Relaxed structures from a DFT study of interstitial K in HfZrO4 (Cmmm)

They can include metastable forms and reference structures, such as a clean host or a free molecule. Learned potentials proposed many of the starting structures, and made any amorphous part.

A periodic cell (Hf12KO48Zr12, charge +1), relaxed in r2SCAN:
73
Lattice="6.855 -6.8707 0 -6.855 -6.8707 0 0 0 -9.7154" pbc="T T T"
Hf -3.471 -10.24 -9.692
Hf 0.065 -0.065 -9.693
O -1.372 -10.323 -9.605
O 4.823 -6.855 -9.611
O -2.081 -6.8 -9.643
O -1.321 -3.508 -9.642
O 0.083 -12.431 -8.119
Zr 0.124 -10.316 -8.112
O -3.439 -8.953 -8.107
O 3.391 -8.967 -8.136
O 0.061 -8.213 -8.135
Zr 3.332 -6.863 -8.112
Zr -3.455 -6.813 -8.087
O 0.056 -5.588 -8.063
O -3.466 -4.719 -8.063
O 3.373 -4.749 -8.119
Zr 0.054 -3.493 -8.085
O 0.033 -1.355 -8.109
Hf -3.345 -10.292 -6.511
O -1.283 -10.274 -6.53
O 1.386 -10.251 -6.464
Hf 3.468 -10.219 -6.489
Hf -0.015 -6.958 -6.487
O -4.803 -6.883 -6.482
O -2.088 -6.948 -6.484
O 2.068 -6.925 -6.464
O 4.738 -6.911 -6.529
Hf 6.8 -6.887 -6.509
O -1.313 -3.361 -6.483
O 1.402 -3.426 -6.482
O -0.01 -5.514 -4.982
O -3.388 -4.796 -4.986
O -0.038 -12.433 -4.929
Zr 0.052 -10.325 -4.852
Zr -3.489 -6.921 -4.897
Zr 3.401 -6.856 -4.854
O 3.484 -4.748 -4.927
Zr 0.087 -3.389 -4.897
O -3.428 -8.999 -4.847
O 0.031 -1.311 -4.846
O 3.363 -9.02 -4.713
O 0.09 -8.16 -4.712
O 1.311 -10.664 -3.257
O -1.374 -10.316 -3.315
O 4.828 -6.859 -3.317
Hf -6.793 -6.822 -3.281
O -2.113 -6.683 -3.313
Hf -0.101 -6.602 -3.294
Hf -3.306 -3.709 -3.3
O -1.29 -3.625 -3.314
Hf 3.39 -3.484 -3.282
O -4.747 -6.853 -3.212
O 2.148 -6.522 -3.245
O 1.346 -3.457 -3.21
K 1.724 -8.594 -2.376
O -3.392 -8.994 -1.657
O -0.009 -1.313 -1.659
O -0.168 -12.465 -1.585
Zr -0.292 -10.442 -1.584
O 3.824 -9.06 -1.627
O -0.373 -8.118 -1.629
Zr -3.322 -6.92 -1.604
Zr 3.734 -6.736 -1.592
O -0.006 -5.498 -1.574
O -3.399 -4.808 -1.575
O 3.634 -4.709 -1.586
Zr -0.086 -3.384 -1.606
O 1.323 -10.229 -0.18
O 2.128 -6.943 -0.174
O 1.34 -3.422 -0.052
O -4.743 -6.892 -0.05
Hf -0.011 -6.883 -0.028
Hf -3.392 -3.424 -0.032

A periodic cell (Hf12KO48Zr12, charge -1), relaxed in r2SCAN with forces of up to 0.10 eV/Å left:
73
Lattice="6.855 -6.8707 0 -6.855 -6.8707 0 0 0 -9.7154" pbc="T T T"
Hf -3.417 -10.253 -9.7
O -2.077 -6.937 -9.681
O -1.329 -3.366 -9.67
Hf 0.003 -0.059 -9.693
O -1.336 -10.266 -9.646
O 4.789 -6.921 -9.648
O 0.077 -12.438 -8.095
Zr 0.082 -10.326 -8.089
O 3.381 -8.967 -8.092
O -3.447 -8.948 -8.102
O 0.072 -8.212 -8.104
Zr 3.368 -6.854 -8.106
Zr -3.452 -6.809 -8.097
O 0.025 -5.576 -8.095
O -3.429 -4.733 -8.094
O 3.376 -4.741 -8.098
Zr 0.05 -3.5 -8.096
O 0.041 -1.359 -8.093
Hf -3.401 -10.248 -6.501
O -1.333 -10.249 -6.54
Hf 3.445 -10.244 -6.455
O -2.074 -6.951 -6.517
O -4.766 -6.908 -6.453
Hf 0.01 -6.942 -6.462
O 4.784 -6.915 -6.545
O -1.325 -3.364 -6.508
O 1.366 -3.397 -6.456
Hf 0.01 -0.055 -6.492
O 1.357 -10.249 -6.41
O 2.101 -6.928 -6.419
O -0.114 -12.428 -4.97
O -0.023 -5.467 -5
O -3.367 -4.838 -4.987
O 3.559 -4.753 -4.974
Zr -3.378 -6.955 -4.874
Zr 3.54 -6.838 -4.87
Zr -0.009 -3.347 -4.876
Zr -0.076 -10.34 -4.85
O -3.427 -9.032 -4.792
O 3.508 -9.048 -4.776
O -0.063 -8.11 -4.766
O 0.016 -1.277 -4.79
Hf -0.041 -6.501 -3.253
Hf 0.08 -13.548 -3.238
O 1.338 -10.866 -3.233
O -1.392 -10.378 -3.244
K 1.725 -8.591 -3.208
O -4.735 -6.839 -3.242
O 4.845 -6.806 -3.242
O -2.095 -6.69 -3.239
O 2.117 -6.319 -3.25
Hf -3.362 -3.807 -3.226
O -1.305 -3.622 -3.245
Hf 3.374 -3.626 -3.242
O 1.332 -3.471 -3.23
O 3.542 -9.067 -1.701
O -3.415 -9.029 -1.688
O -0.081 -8.13 -1.692
O 0.019 -1.275 -1.685
Zr -0.1 -10.343 -1.608
Zr -3.386 -6.96 -1.601
Zr 3.546 -6.836 -1.626
Zr -0.034 -3.352 -1.602
O -0.114 -12.426 -1.505
O -0.031 -5.47 -1.492
O -3.379 -4.842 -1.481
O 3.567 -4.75 -1.511
O 1.349 -10.249 -0.064
O 2.098 -6.932 -0.075
Hf 3.441 -10.241 -0.015
O -4.766 -6.91 -0.024
Hf 0.009 -6.932 -0.023
O 1.361 -3.398 -0.025

A periodic cell (Hf12KO48Zr12, charge -1, atomic moments summing to 1.6 μB), relaxed in r2SCAN with forces of up to 0.14 eV/Å left:
73
Lattice="6.855 -6.8707 0 -6.855 -6.8707 0 0 0 -9.7154" pbc="T T T"
Hf -3.406 -10.258 -9.697
O -2.078 -6.926 -9.679
O -1.324 -3.38 -9.683
Hf 0.003 -0.052 -9.695
O -1.334 -10.274 -9.641
O 4.785 -6.912 -9.646
O 0.062 -12.446 -8.099
Zr 0.083 -10.325 -8.096
O 3.378 -8.967 -8.096
O -3.445 -8.945 -8.1
O 0.073 -8.211 -8.099
Zr 3.368 -6.854 -8.1
Zr -3.447 -6.81 -8.096
O 0.017 -5.576 -8.094
O -3.42 -4.732 -8.095
O 3.391 -4.734 -8.095
Zr 0.044 -3.498 -8.096
O 0.043 -1.363 -8.095
Hf -3.399 -10.256 -6.499
O -1.327 -10.266 -6.54
Hf 3.445 -10.243 -6.458
O -4.773 -6.892 -6.459
O -2.079 -6.935 -6.505
Hf 0.007 -6.935 -6.462
O 4.782 -6.908 -6.547
O -1.324 -3.374 -6.508
O 1.369 -3.416 -6.458
Hf -0.002 -0.05 -6.497
O 1.363 -10.287 -6.431
O 2.094 -6.899 -6.426
O -0.032 -5.479 -4.979
O -3.376 -4.825 -4.975
O 3.567 -4.732 -4.952
O -0.108 -12.442 -4.949
Zr -0.065 -10.357 -4.866
Zr -3.405 -6.943 -4.878
Zr 3.527 -6.822 -4.864
Zr -0.001 -3.364 -4.877
O -3.424 -9.014 -4.804
O 3.51 -9.044 -4.78
O -0.054 -8.129 -4.779
O 0.018 -1.294 -4.806
O 2.144 -6.33 -3.254
Hf 0.061 -13.599 -3.238
O 1.309 -10.849 -3.227
O -1.373 -10.326 -3.247
K 1.726 -8.589 -3.204
O 4.827 -6.853 -3.242
O -4.745 -6.838 -3.235
O -2.1 -6.701 -3.246
Hf -0.06 -6.532 -3.243
Hf -3.343 -3.776 -3.238
O -1.302 -3.605 -3.24
Hf 3.393 -3.579 -3.242
O 1.343 -3.472 -3.237
O 3.534 -9.051 -1.69
O -3.416 -9.014 -1.672
O -0.087 -8.134 -1.689
O 0.017 -1.295 -1.673
Zr -0.094 -10.36 -1.611
Zr -3.39 -6.944 -1.6
Zr 3.538 -6.82 -1.611
Zr -0.008 -3.365 -1.598
O -0.121 -12.448 -1.528
O -0.027 -5.482 -1.505
O -3.37 -4.83 -1.501
O 3.568 -4.736 -1.53
O 1.356 -10.278 -0.059
O 2.093 -6.893 -0.055
Hf 3.443 -10.247 -0.017
O -4.768 -6.893 -0.023
Hf 0.009 -6.932 -0.021
O 1.368 -3.417 -0.021

A periodic cell (Hf12KO48Zr12, charge -3), relaxed in r2SCAN with forces of up to 0.13 eV/Å left:
73
Lattice="6.855 -6.8707 0 -6.855 -6.8707 0 0 0 -9.7154" pbc="T T T"
O 1.296 -10.331 -9.652
Hf -3.444 -10.059 -9.702
Hf 3.378 -10.119 -9.706
O -4.81 -6.854 -9.705
Hf -0.051 -6.912 -9.697
O 1.311 -3.394 -9.682
O 2 -6.667 -9.611
O 3.478 -4.636 -8.301
O -0.078 -12.47 -8.064
Zr -0.088 -10.389 -8.108
O 3.486 -8.86 -8.123
O -0.099 -8.252 -8.134
Zr -3.447 -6.767 -8.093
O -0.066 -5.569 -8.077
O -3.429 -4.682 -8.11
Zr -0.128 -3.48 -8.108
O -0.016 -1.376 -8.13
O -3.414 -8.919 -8.039
Zr 3.445 -6.648 -7.951
O 1.284 -10.25 -6.551
Hf 3.387 -10.099 -6.512
O 1.979 -7.113 -6.514
Hf -0.044 -6.963 -6.499
O -4.805 -6.932 -6.503
O -2.078 -6.879 -6.485
Hf 3.393 -3.606 -6.48
O 1.312 -3.497 -6.542
Hf 0.017 -0.129 -6.467
O -1.375 -10.416 -6.432
O 4.845 -7.098 -6.406
O -1.345 -3.388 -6.444
O -3.474 -4.831 -5.244
Zr 3.383 -6.606 -4.981
O 0.095 -12.427 -4.942
Zr 0.019 -10.306 -4.889
O -3.413 -8.973 -4.929
O 0.09 -5.607 -4.916
Zr 0.07 -3.509 -4.877
O 3.304 -9.093 -4.827
O 0.011 -8.245 -4.839
Zr -3.439 -6.829 -4.8
O -0.096 -1.371 -4.764
O 3.24 -4.619 -4.665
Hf -3.49 -4.027 -3.4
O 1.348 -10.523 -3.263
Hf 0.038 -6.884 -3.255
O -1.315 -3.903 -3.306
Hf 0.021 -13.56 -3.245
O -1.313 -10.266 -3.23
Hf -3.386 -10.079 -3.235
O -4.886 -7.146 -3.25
O -1.98 -7.087 -3.228
O 2.08 -6.811 -3.22
O 4.81 -6.376 -3.248
O 1.329 -3.333 -3.231
K 4.778 -8.623 -3.052
Zr -3.461 -6.704 -1.731
O 0.114 -12.395 -1.569
Zr 0.046 -10.282 -1.61
O -3.441 -8.844 -1.611
O 0.099 -8.209 -1.612
O 0.045 -5.577 -1.599
O 3.303 -4.561 -1.602
Zr 0.106 -3.513 -1.603
O -0.093 -1.332 -1.649
Zr 3.253 -6.607 -1.501
O -3.443 -4.668 -1.478
O 3.18 -8.745 -1.372
O -1.356 -10.261 -0.073
O 4.776 -6.729 -0.052
O -1.358 -3.409 -0.078
O -2.09 -6.824 -0.024
Hf -0.037 -0.05 -0.012

A periodic cell (Hf12KO48Zr12, charge -2, atomic moments summing to 0.8 μB), relaxed in r2SCAN with forces of up to 0.22 eV/Å left:
73
Lattice="6.855 -6.8707 0 -6.855 -6.8707 0 0 0 -9.7154" pbc="T T T"
Hf 3.369 -10.199 -9.694
Hf -0.088 -6.881 -9.705
O -4.795 -6.796 -9.678
O 1.289 -10.41 -9.604
O 1.371 -3.445 -9.593
O 2.008 -6.683 -9.547
Zr -0.151 -3.436 -8.153
O -0.096 -12.442 -8.058
Zr -0.11 -10.35 -8.087
O -3.406 -8.915 -8.102
O 3.471 -8.868 -8.124
O -0.037 -8.215 -8.137
Zr 3.511 -6.755 -8.103
Zr -3.431 -6.749 -8.091
O -0.115 -5.539 -8.097
O -3.416 -4.671 -8.074
O 3.529 -4.677 -8.104
O -0.088 -1.321 -8.135
O 1.291 -10.194 -6.519
Hf 3.371 -10.106 -6.488
O -4.807 -6.947 -6.506
O -2.057 -6.883 -6.487
Hf 0 -6.906 -6.513
O 2.103 -6.87 -6.522
O 4.779 -6.859 -6.451
O -1.393 -3.361 -6.481
O 1.284 -3.404 -6.543
Hf 3.349 -3.357 -6.482
Hf 0.019 -0.08 -6.478
O -1.395 -10.285 -6.443
O -3.549 -4.804 -5.243
O 0.046 -12.4 -4.94
Zr -0.036 -10.282 -4.878
O -3.417 -8.977 -4.866
O 0.05 -8.206 -4.87
O 0.043 -5.59 -4.931
O 3.372 -4.723 -4.899
Zr -0.037 -3.475 -4.894
O 3.485 -9.018 -4.75
Zr 3.439 -6.852 -4.848
Zr -3.406 -6.793 -4.79
O -0.188 -1.329 -4.774
Hf -3.462 -4.013 -3.391
O -1.359 -3.916 -3.355
O 1.364 -3.397 -3.352
Hf 0.019 -13.576 -3.267
O 1.356 -10.469 -3.302
Hf -3.386 -10.259 -3.271
O -4.893 -7.067 -3.318
Hf -0.03 -6.858 -3.273
O 2.051 -6.865 -3.306
O -1.316 -10.301 -3.208
O -1.992 -7.15 -3.215
O 4.723 -6.559 -3.242
K 4.938 -8.734 -2.437
Zr -3.483 -6.762 -1.751
O 0.041 -12.37 -1.6
Zr 0.143 -10.252 -1.608
O -3.497 -8.95 -1.643
O 0.074 -8.186 -1.611
O 0.136 -5.594 -1.616
O 3.265 -4.658 -1.6
Zr 0.282 -3.501 -1.609
O 0.173 -1.277 -1.608
Zr 3.103 -6.721 -1.545
O -3.489 -4.712 -1.482
O 2.918 -8.831 -1.349
O -1.362 -3.343 -0.177
O -1.342 -10.268 -0.078
O 4.723 -6.855 -0.143
Hf -3.404 -10.17 -0.005
Hf -6.841 -6.865 -0.028
O -2.112 -6.836 -0.045

A periodic cell (Hf12KO48Zr12, atomic moments summing to 0.8 μB), relaxed in r2SCAN with forces of up to 0.13 eV/Å left:
73
Lattice="6.855 -6.8707 0 -6.855 -6.8707 0 0 0 -9.7154" pbc="T T T"
Hf -6.785 -6.898 -9.704
Hf 3.379 -3.411 -9.705
O -1.383 -10.331 -9.582
O -2.082 -6.784 -9.622
O 4.837 -6.841 -9.582
O -1.319 -3.525 -9.62
O 0.108 -12.422 -8.109
Zr 0.124 -10.307 -8.128
O -3.449 -8.966 -8.119
O 3.395 -8.982 -8.139
O 0.058 -8.197 -8.138
Zr 3.332 -6.872 -8.128
Zr -3.473 -6.835 -8.087
O 0.066 -5.572 -8.058
O 3.342 -4.757 -8.109
O -3.471 -4.735 -8.06
Zr 0.072 -3.474 -8.085
O 0.045 -1.342 -8.119
Hf -3.343 -10.29 -6.51
O -1.287 -10.271 -6.528
O 1.389 -10.235 -6.469
Hf 3.469 -10.23 -6.487
O -2.089 -6.962 -6.489
O -4.803 -6.898 -6.475
Hf -0.016 -6.948 -6.485
O 2.063 -6.949 -6.469
O 4.741 -6.909 -6.526
Hf 6.799 -6.888 -6.509
O 1.402 -3.409 -6.476
O -1.314 -3.349 -6.487
O -0.012 -5.504 -4.985
O -3.388 -4.804 -4.985
O -0.014 -12.425 -4.932
Zr 0.061 -10.311 -4.858
Zr -3.477 -6.93 -4.892
Zr 3.39 -6.868 -4.859
O 3.464 -4.753 -4.933
Zr 0.078 -3.378 -4.896
O -3.44 -9.007 -4.845
O 0.04 -1.302 -4.845
O 3.37 -9.026 -4.728
O 0.08 -8.154 -4.728
O 4.838 -6.863 -3.352
O 1.344 -10.638 -3.281
O -1.385 -10.318 -3.349
Hf -6.781 -6.796 -3.274
O -2.101 -6.69 -3.326
Hf -0.059 -6.601 -3.297
O 2.108 -6.539 -3.278
Hf -3.342 -3.706 -3.301
O -1.301 -3.617 -3.329
Hf 3.377 -3.513 -3.273
O -4.733 -6.862 -3.206
O 1.329 -3.447 -3.204
K 1.727 -8.591 -2.235
O -3.373 -9.008 -1.656
O -0.029 -1.299 -1.655
O -0.148 -12.451 -1.594
Zr -0.328 -10.38 -1.602
O 3.88 -9.076 -1.609
O -0.424 -8.102 -1.608
Zr -3.274 -6.94 -1.606
Zr 3.777 -6.801 -1.607
O -0.019 -5.487 -1.578
O -3.385 -4.82 -1.581
O 3.602 -4.725 -1.595
Zr -0.131 -3.367 -1.609
O 1.33 -10.225 -0.166
O 2.122 -6.953 -0.165
O -4.732 -6.898 -0.064
O 1.327 -3.409 -0.063
Hf -0.006 -6.857 -0.018
Hf -3.395 -3.453 -0.02

A periodic cell (Hf12KO48Zr12, charge +1), relaxed in r2SCAN:
73
Lattice="6.855 -6.8707 0 -6.855 -6.8707 0 0 0 -9.7154" pbc="T T T"
Hf 3.307 -10.377 -9.673
Hf -3.366 -10.131 -9.675
Hf -0.067 -7.061 -9.7
Hf -6.803 -6.906 -9.679
O -1.343 -10.097 -9.56
O -2.113 -7.014 -9.638
O 4.807 -6.913 -9.623
O -1.426 -3.463 -9.618
O 0.036 -5.594 -8.184
O 3.37 -4.752 -8.205
O -0.003 -12.449 -8.109
Zr 0.08 -10.339 -8.073
O 3.369 -9.008 -8.099
Zr -3.496 -6.879 -8.067
Zr 3.338 -6.879 -8.116
O -3.476 -4.78 -8.084
Zr 0.063 -3.481 -8.116
O 0.017 -1.352 -8.078
O -3.459 -8.986 -7.998
O 0.04 -8.218 -8.015
O -1.327 -10.4 -6.479
O 1.393 -10.33 -6.481
O -4.829 -6.878 -6.478
O 4.71 -6.881 -6.473
Hf 6.773 -6.902 -6.476
O -2.111 -6.826 -6.479
Hf -0.037 -6.815 -6.479
O 2.052 -6.804 -6.481
O -1.314 -3.483 -6.475
O 1.365 -3.538 -6.48
Hf 3.46 -3.548 -6.478
Hf -3.358 -3.419 -6.476
O -3.465 -8.995 -4.951
Zr 0.08 -10.327 -4.884
O 0.054 -8.209 -4.931
Zr -3.493 -6.891 -4.888
O -3.476 -4.786 -4.874
O 0.027 -1.353 -4.871
O 0 -12.443 -4.849
O 3.353 -9.008 -4.849
Zr 3.327 -6.88 -4.841
O 0.032 -5.589 -4.784
O 3.377 -4.761 -4.767
Zr 0.07 -3.482 -4.84
O -1.344 -10.103 -3.402
Hf 3.307 -10.39 -3.283
Hf -3.373 -10.164 -3.276
O -2.109 -7.002 -3.32
Hf -6.803 -6.896 -3.278
O 4.806 -6.917 -3.342
O -1.424 -3.463 -3.342
O 1.273 -10.374 -3.161
Hf -0.061 -7.032 -3.248
O -4.762 -6.89 -3.204
O 2.12 -6.983 -3.125
O 1.296 -3.396 -3.144
O -0.03 -12.474 -1.618
Zr -0.326 -10.44 -1.624
O 3.599 -9.101 -1.626
O -3.475 -8.92 -1.626
O -0.071 -8.3 -1.625
Zr 3.772 -7.149 -1.626
Zr -3.326 -6.841 -1.623
O -0.356 -5.66 -1.618
K 1.869 -5.159 -1.552
O -3.416 -4.783 -1.617
O 4.085 -4.53 -1.625
Zr -0.363 -3.364 -1.623
O -0.23 -1.319 -1.624
O 1.274 -10.366 -0.078
O 2.119 -7.031 -0.091
O 1.29 -3.349 -0.083
O -4.762 -6.893 -0.038

A periodic cell (Hf12KO48Zr12, atomic moments summing to 0.8 μB), relaxed in r2SCAN with forces of up to 0.13 eV/Å left:
73
Lattice="6.855 -6.8707 0 -6.855 -6.8707 0 0 0 -9.7154" pbc="T T T"
O 1.324 -10.317 -9.664
O 2.112 -7.102 -9.714
O -4.722 -6.878 -9.666
K 1.735 -5.162 -8.418
O -0.024 -12.454 -8.113
Zr -0.166 -10.393 -8.086
O 3.593 -9.023 -8.081
O -3.382 -8.924 -8.075
O -0.017 -8.271 -8.073
Zr 3.796 -6.957 -8.088
Zr -3.238 -6.805 -8.088
O -0.472 -5.674 -8.079
O -3.37 -4.743 -8.114
O 3.94 -4.646 -8.08
Zr -0.338 -3.37 -8.084
O -0.137 -1.302 -8.081
O 2.122 -6.858 -6.594
O 1.338 -3.465 -6.595
O 1.324 -10.34 -6.54
Hf 3.374 -10.321 -6.459
Hf -3.371 -10.24 -6.475
Hf -0.025 -6.955 -6.473
Hf -6.771 -6.876 -6.457
O -4.722 -6.856 -6.54
O -1.312 -10.183 -6.361
O -2.084 -7.008 -6.365
O 4.848 -6.912 -6.342
O -1.388 -3.419 -6.342
O 0.05 -12.421 -4.872
O 3.354 -8.991 -4.855
Zr 3.344 -6.871 -4.888
O 0.048 -5.568 -4.908
O -3.449 -4.773 -4.873
O 3.413 -4.757 -4.909
Zr 0.119 -3.453 -4.884
O 0.104 -1.334 -4.855
Zr 0.089 -10.301 -4.84
O -3.463 -9 -4.8
O 0.067 -8.194 -4.799
Zr -3.484 -6.894 -4.839
O 4.747 -6.854 -3.262
Hf 6.798 -6.877 -3.255
O -1.287 -3.47 -3.267
Hf -3.336 -3.446 -3.254
O -1.306 -10.394 -3.242
O 1.408 -10.341 -3.233
O -4.802 -6.853 -3.232
O -2.092 -6.801 -3.243
Hf -0.02 -6.807 -3.242
O 2.067 -6.795 -3.233
O 1.391 -3.528 -3.232
Hf 3.477 -3.516 -3.245
O -3.411 -8.959 -1.722
O 3.424 -8.992 -1.665
O 0.016 -8.236 -1.721
O 0.033 -1.331 -1.666
O 0.046 -12.444 -1.607
Zr 0.085 -10.357 -1.647
Zr 3.376 -6.871 -1.61
Zr -3.479 -6.837 -1.643
O -3.441 -4.75 -1.605
Zr 0.077 -3.451 -1.609
O 0.06 -5.59 -1.514
O 3.395 -4.732 -1.514
Hf -3.35 -10.096 -0.051
O -1.306 -10.148 -0.102
O -2.091 -7.049 -0.099
O 4.848 -6.89 -0.118
O -1.389 -3.426 -0.117
Hf 3.372 -10.266 -0.028
Hf -0.045 -7.098 -0.049
Hf -6.769 -6.93 -0.028
O 1.345 -3.225 -0.001

A periodic cell (Hf12KO48Zr12, charge -1, atomic moments summing to 1.6 μB), relaxed in r2SCAN with forces of up to 0.13 eV/Å left:
73
Lattice="6.855 -6.8707 0 -6.855 -6.8707 0 0 0 -9.7154" pbc="T T T"
O -1.34 -10.263 -9.679
O 4.72 -6.842 -9.681
K -1.74 -5.119 -8.36
O 0.024 -12.404 -8.126
Zr 0.13 -10.334 -8.103
O -3.594 -8.984 -8.098
O 3.361 -8.896 -8.098
O 0.024 -8.215 -8.096
Zr -3.822 -6.914 -8.099
Zr 3.255 -6.777 -8.102
O 0.471 -5.62 -8.1
O 3.362 -4.71 -8.124
O -3.954 -4.619 -8.084
Zr 0.342 -3.329 -8.104
O 0.123 -1.254 -8.105
O -1.341 -10.286 -6.554
O -2.113 -6.841 -6.593
O 4.725 -6.833 -6.555
O -1.357 -3.401 -6.602
Hf -3.399 -10.275 -6.476
Hf 3.347 -10.192 -6.489
Hf 0.032 -6.918 -6.484
Hf 6.782 -6.836 -6.478
O 1.293 -10.139 -6.38
O 2.087 -6.965 -6.381
O -4.855 -6.887 -6.333
O 1.383 -3.366 -6.332
O -0.063 -12.377 -4.887
Zr -0.107 -10.266 -4.857
O -3.369 -8.955 -4.864
Zr -3.337 -6.835 -4.904
Zr 3.49 -6.846 -4.858
O -0.054 -5.523 -4.924
O -3.424 -4.716 -4.926
O 3.448 -4.735 -4.884
Zr -0.14 -3.402 -4.904
O -0.11 -1.285 -4.864
O 3.444 -8.957 -4.814
O -0.061 -8.152 -4.817
O 1.289 -10.344 -3.256
Hf 3.36 -10.344 -3.265
Hf -6.793 -6.834 -3.264
O -4.751 -6.812 -3.276
O -2.06 -6.771 -3.252
Hf 0.021 -6.769 -3.261
O 2.091 -6.765 -3.261
O 1.278 -3.425 -3.273
Hf 3.321 -3.405 -3.268
O -1.42 -10.284 -3.249
O 4.8 -6.824 -3.247
O -1.413 -3.468 -3.24
Zr -0.102 -10.302 -1.658
O -3.421 -8.953 -1.675
O 3.397 -8.928 -1.724
O -0.019 -8.181 -1.724
Zr 3.48 -6.803 -1.661
O -0.049 -1.283 -1.676
O -0.061 -12.392 -1.624
Zr -3.367 -6.837 -1.622
O 3.439 -4.716 -1.623
Zr -0.098 -3.406 -1.619
O -0.053 -5.543 -1.547
O -3.416 -4.697 -1.544
O -4.856 -6.865 -0.156
O 1.385 -3.367 -0.156
O 1.293 -10.12 -0.117
Hf 3.336 -10.083 -0.064
Hf 0.046 -7.023 -0.056
O 2.09 -6.99 -0.114
Hf -3.396 -10.234 -0.036
O -2.11 -7.02 -0.007
Hf 6.775 -6.875 -0.041
O -1.369 -3.215 -0.013

A periodic cell (Hf12KO48Zr12, charge -3), relaxed in r2SCAN with forces of up to 0.13 eV/Å left:
73
Lattice="6.855 -6.8707 0 -6.855 -6.8707 0 0 0 -9.7154" pbc="T T T"
O 1.346 -10.209 -9.679
O -4.765 -6.922 -9.689
Hf 0.008 -6.927 -9.695
O 2.118 -6.846 -9.653
O -1.335 -3.364 -9.713
O 1.375 -3.328 -9.69
O -0.017 -12.43 -8.111
Zr -0.018 -10.361 -8.1
O -3.359 -8.904 -8.089
O 3.456 -8.864 -8.095
O 0.009 -8.221 -8.082
Zr -3.399 -6.751 -8.096
Zr 3.524 -6.753 -8.084
O 0.009 -5.559 -8.095
O -3.417 -4.679 -8.111
O 3.486 -4.676 -8.094
Zr 0.003 -3.47 -8.09
O -0.027 -1.325 -8.088
O 1.339 -10.259 -6.534
Hf -3.432 -10.181 -6.465
Hf 3.446 -10.158 -6.488
Hf -6.798 -6.919 -6.467
O -4.761 -6.882 -6.511
O -2.041 -6.855 -6.466
Hf -0.008 -6.916 -6.487
O 2.096 -6.805 -6.547
O -1.345 -3.353 -6.492
O 1.38 -3.35 -6.5
O -1.323 -10.267 -6.447
O 4.789 -6.845 -6.414
O -3.499 -4.781 -5.115
O 0.093 -12.363 -4.934
Zr 0.059 -10.241 -4.877
O 3.272 -8.94 -4.912
Zr 3.316 -6.771 -4.879
O 0.122 -5.587 -4.933
O 3.411 -4.704 -4.925
O -3.394 -8.972 -4.823
O 0.114 -8.18 -4.834
Zr -3.414 -6.793 -4.755
Zr 0.038 -3.482 -4.784
O 0.029 -1.264 -4.843
K -1.761 -1.872 -3.416
Hf 0.071 -13.484 -3.225
O 1.349 -10.495 -3.226
Hf -3.377 -10.296 -3.231
O -1.282 -10.336 -3.244
O -1.95 -7.151 -3.236
O -4.865 -7.115 -3.218
O 2.09 -6.823 -3.218
Hf -0.006 -6.746 -3.222
O 4.76 -6.479 -3.229
O -1.398 -4.211 -3.175
Hf -3.471 -4.006 -3.234
O 1.474 -3.649 -3.215
Zr -3.397 -6.787 -1.711
Zr 0.026 -3.485 -1.701
O -0.088 -1.265 -1.686
Zr 0.034 -10.246 -1.599
O -3.383 -8.974 -1.646
O 3.438 -8.946 -1.636
O 0.107 -8.188 -1.641
Zr 3.381 -6.785 -1.583
O 0.096 -12.37 -1.526
O 0.146 -5.6 -1.514
O 3.429 -4.711 -1.538
O -3.533 -4.78 -1.343
O -1.329 -10.257 -0.024
Hf -3.445 -10.18 0.001
Hf 3.46 -10.141 -0.002
O -2.03 -6.857 -0.004
O 4.799 -6.831 -0.024
Hf 0.053 -0.085 -0.014

A periodic cell (Hf12KO48Zr12, charge -3, atomic moments summing to 1.5 μB), relaxed in r2SCAN with forces of up to 0.16 eV/Å left:
73
Lattice="6.855 -6.8707 0 -6.855 -6.8707 0 0 0 -9.7154" pbc="T T T"
Hf -3.449 -10.178 -9.714
O 1.338 -10.236 -9.673
Hf 3.437 -10.144 -9.712
O -4.759 -6.914 -9.689
Hf 0.011 -6.908 -9.697
O -1.352 -3.419 -9.707
O 1.355 -3.362 -9.67
O 2.111 -6.828 -9.646
O -0.001 -12.431 -8.104
Zr -0.033 -10.361 -8.101
O -3.36 -8.903 -8.09
O 3.488 -8.869 -8.094
O 0.001 -8.226 -8.098
Zr -3.392 -6.749 -8.094
Zr 3.526 -6.748 -8.085
O 0 -5.562 -8.09
O -3.422 -4.681 -8.1
O 3.493 -4.669 -8.099
Zr -0.026 -3.457 -8.1
O -0.042 -1.328 -8.092
O 2.106 -6.829 -6.561
Hf -3.425 -10.185 -6.468
O 1.335 -10.25 -6.538
Hf 3.44 -10.157 -6.485
Hf -6.798 -6.926 -6.46
O -4.759 -6.897 -6.509
Hf 0.011 -6.92 -6.496
O -2.031 -6.847 -6.464
O 1.375 -3.368 -6.536
O -1.328 -10.285 -6.443
O 4.803 -6.806 -6.431
O -1.331 -3.387 -6.434
O -3.523 -4.782 -5.12
O 0.104 -12.373 -4.927
Zr 0.065 -10.258 -4.878
O 3.304 -8.961 -4.897
Zr 3.347 -6.781 -4.876
O 0.163 -5.616 -4.924
O 3.359 -4.687 -4.915
O -3.397 -8.967 -4.832
O 0.114 -8.2 -4.846
Zr -3.4 -6.788 -4.758
Zr 0.091 -3.517 -4.834
O 0.007 -1.275 -4.831
O -1.37 -4.141 -3.276
K -1.788 -1.84 -3.317
Hf 0.078 -13.508 -3.229
O 1.357 -10.487 -3.228
Hf -3.376 -10.289 -3.235
O -1.29 -10.326 -3.244
O -1.942 -7.154 -3.239
O -4.855 -7.101 -3.224
O 2.102 -6.857 -3.214
Hf 0.017 -6.801 -3.232
O 4.752 -6.431 -3.208
Hf -3.464 -4.003 -3.237
O 1.429 -3.509 -3.231
Zr -3.388 -6.789 -1.713
Zr 0.02 -3.482 -1.66
O -0.055 -1.271 -1.666
Zr 0.034 -10.255 -1.601
O -3.388 -8.969 -1.643
O 3.386 -8.942 -1.605
O 0.107 -8.198 -1.626
Zr 3.379 -6.769 -1.582
O 3.374 -4.688 -1.552
O 0.099 -12.372 -1.536
O 0.118 -5.6 -1.55
O -3.503 -4.778 -1.353
O -1.34 -10.278 -0.031
O -2.031 -6.853 -0.004
O 4.805 -6.818 -0.03
Hf 0.059 -0.063 -0.011
